crystal & symmetry & case & measured & functional & result \\
\hline
TaReS$_{2}$Se$_{2}$ & - & free-standing 2D crystal & - & PBE & calculated band gap 1.28 eV \\
wurtzite InP & #186 & ε$_{biax}$ = -3% in the (11-20) plane & InP (P63mc): electron mass 0.078 m_e (nanostructure, along c, magneto-photoluminescence up to 29 T) & PBE+rVV10L & electron effective mass 0.06 m_e \\